First-principles data

Within r2SCAN+rVV10, Cl1 F2 Sn1 (Cm) is found to have a density of 4.24 g/cm³, an energy above competing phases of 3 meV/atom and a cohesive energy of 3.81 eV/atom.
SrLu2O4 (Pnma) (site: Sr) was studied in PBEsol ΔSCF, scaled to measurement, where its estimated energy of Ce³⁺'s lowest 4f-5d absorption equals 2.93 eV.
Within r2SCAN+rVV10, chalcopyrite LiAlTe2 is found to have a volume of 29.6 Å³ per atom.
Within DFT (r2SCAN), intermetallic Co8Al (I4/mmm) is found to have a net moment of 1.53 μB per atom.
Within DFT (r2SCAN), the (0 0 1) facet of strontium ruthenium oxide (Sr3Ru8O18) (C2/m) (remark: on the Sr side of (001), next to O and Sr) is found to have a barrier to splitting gaseous H2 in r2SCAN of 0.19 eV, a transition-state energy for splitting H2 in r2SCAN of 0.19 eV and an energy of H2's fragments side by side in r2SCAN of 0.15 eV.
intermetallic MnFeOs3 (Cmcm) was studied in DFT (r2SCAN), where its volume equals 13.3 Å³ per atom.
B1 Cs1 Pd15 S2 (P1) was studied in DFT (r2SCAN), where its volume equals 18.0 Å³ per atom.
SbS (I41/a) was studied in r2SCAN+rVV10, where its net moment equals 0.00 μB per atom.
Within hybrid DFT (HSE06), calcium titanium oxide (Ca4Ti3O10) (P2_1/c) is found to have a computed least direct gap of 4.07 eV, a density of 3.90 g/cm³ and an energy above competing phases of 18 meV/atom.
Within DFT (r2SCAN), the (11-22) facet of lithium indium telluride (Li2InTe2) (P-3m1) is found to have a work function of 4.31 eV.
Within hybrid DFT (HSE06), B2 O6 V3 (Pnnm) is found to have a largest atomic moment of 2.25 μB, a magnetisation of 0.00 T and a lead of parallel spins over the best other order of -88 meV per magnetic atom.
Ge2 Pd6 Te1 (P-62c) was studied in r2SCAN+rVV10, where its net moment equals 0.00 μB per atom.